Computed values

trigonal ordered WS₁.₂₅Te₀.₇₅ in No. 156; r2SCAN+rVV10 (remark: doubtful: it includes the strain energy of another functional's geometry); heat of formation: -0.6 eV/atom
chalcopyrite CuGaS2 in I-42d; DFT (PBE); heat of formation: -0.6 eV/atom
tetragonal Na₃PS₄ in No. 114; DFT (PBEsol); heat of formation: -0.9 eV/atom
Ba2TiSnO6 in Fm-3m; DFT (PBE); heat of formation: -2.6 eV/atom
CdHgSTe in R3m; PET-OMat-S (machine-learned potential); heat of formation: -0.3 eV/atom
NiMoP2 in P63/mmc; PET-OMat-S (machine-learned potential); heat of formation: -0.6 eV/atom
Al₄S₂SeTe, 2D form; DFT (PBEsol); heat of formation: -0.6 eV/atom
NaAgAu2F8 in I422; PBEsol+D3(BJ); heat of formation: -1.4 eV/atom
tetragonal AlCoInNi in No. 139; DFT (r2SCAN) (remark: doubtful: it includes the strain energy of another functional's geometry); heat of formation: -0.2 eV/atom
gamma′-AlCu₃; PET-MAD-S 1.6 (machine-learned potential); heat of formation: -0.2 eV/atom; vs experiment: AlCu3 (phase not stated): formation enthalpy -16.8 kcal/mol, or -0.182 eV/atom (298 K)
monoclinic S₄SnZr in No. 10, 2D form, 1 ML; PET-OMat-S+D3(BJ) (machine-learned potential); heat of formation: -1.0 eV/atom
pyrite-type IrO₂; DFT (PBE) (remark: doubtful: it includes the strain energy of another functional's geometry); heat of formation: -0.7 eV/atom; vs experiment: IrO2 (P42/mnm): formation enthalpy -58 kcal/mol, or -0.838 eV/atom (298 K)
Ta4Nb2CN2 in P1; DFT (PBE) (remark: doubtful: it includes the strain energy of another functional's geometry); heat of formation: -0.9 eV/atom
rhombohedral AsGaInSb in No. 160; DFT (PBE); heat of formation: -0.2 eV/atom
Mg6Sb3As in R-3m; SCAN; heat of formation: -0.4 eV/atom
Ni3Pd5Ag2Cu2In4 in Cm; DFT (r2SCAN); heat of formation: -0.2 eV/atom
tetragonal As₂BaMnNb in No. 119; PET-OMat-S (machine-learned potential); heat of formation: -0.7 eV/atom
rhombohedral LaRbS₂ in No. 166; optB88-vdW; heat of formation: -2.1 eV/atom
orthorhombic GeO₆Si₂ in No. 21; MACE-MPA-0 (machine-learned potential); heat of formation: -2.6 eV/atom
BaSrPb6 in Fm-3m; DFT (PBE); heat of formation: -0.4 eV/atom
beta-Li3PO4 in Pmn21; DFT (PBEsol); heat of formation: -2.5 eV/atom; vs experiment: formation enthalpy -2096 kJ/mol (powder, 298.15 K, evaluated thermochemical data)
TaMoTeSe3, sheet; DFT (r2SCAN); heat of formation: -0.7 eV/atom
rhombohedral Al₄As₃GaSb₂ in No. 160; rSCAN (remark: doubtful: it includes the strain energy of another functional's geometry); heat of formation: -0.4 eV/atom
BaCaAl7Ga in P2; DFT-LDA (remark: doubtful: it includes the strain energy of another functional's geometry); heat of formation: -0.2 eV/atom